{"formula": "K₂ZrSiO₅", "sg": "Pnma, orthorhombic", "xc": "r2SCAN meta-GGA", "density ρ [g/cm³]": 3.67, "energy above the lowest-energy combination of other phases [meV/atom]": -46, "cohesive energy (E_coh) [eV/atom]": 5.91}
{"formula": "HfCr₂", "sg": "Fd-3m, cubic", "xc": "DFT (PBE)", "volume per atom [Å³/atom]": 14.9}
{"formula": "NaFeS2", "sg": "P1", "xc": "r2SCAN meta-GGA", "volume per atom [Å³/atom]": 22.9, "experiment": "NaFeS2 (I222): volume 22.84 Å³/atom (diffraction)"}
{"formula": "full-Heusler YPd₂Pb", "xc": "DFT (PBE)", "total magnetic moment per atom [Bohr magnetons per atom]": 0.00}
{"formula": "Sc₂MgGa₂", "sg": "P4/mbm, tetragonal", "xc": "r2SCAN meta-GGA", "volume per atom [Å³/atom]": 19.9, "experiment": "volume 20.07 Å³/atom (293 K, diffraction)"}
{"formula": "Li₃Mn₂NiAs₃", "sg": "P4/nmm, tetragonal", "xc": "r2SCAN meta-GGA", "formation energy [eV/atom]": -0.65}
{"formula": "Ca₃NTe", "sg": "Pm-3m, cubic", "xc": "DFT (PBE)", "density ρ [g/cm³]": 3.74, "energy above the lowest-energy combination of other phases [meV/atom]": 91, "cohesive energy (E_coh) [eV/atom]": 3.71, "total density of states (TDOS) at E_F [per eV per atom]": 0.38}
{"formula": "CsPbPS₄", "sg": "P2₁2₁2₁, orthorhombic", "xc": "DFT (PBEsol)", "volume per atom [Å³/atom]": 27.8, "experiment": "CsPbPS4 (Pnma): volume 28.09 Å³/atom (293 K, diffraction)"}
{"formula": "KCuO₂", "sg": "Cmcm, orthorhombic", "xc": "HSE06 hybrid DFT", "theoretical VBM–CBM gap [eV]": 3.00}
{"formula": "Li₂BaSi", "sg": "Pmmn, orthorhombic", "xc": "r2SCAN meta-GGA", "volume per atom [Å³/atom]": 24.8, "experiment": "volume 25.00 Å³/atom (diffraction)"}
{"formula": "VSiB", "sg": "Cmcm", "xc": "r2SCAN meta-GGA", "total magnetic moment per atom [Bohr magnetons per atom]": 0.00}
{"formula": "RbAgMgI₄", "sg": "I222, orthorhombic", "xc": "r2SCAN+rVV10", "total magnetic moment per atom [Bohr magnetons per atom]": 0.00}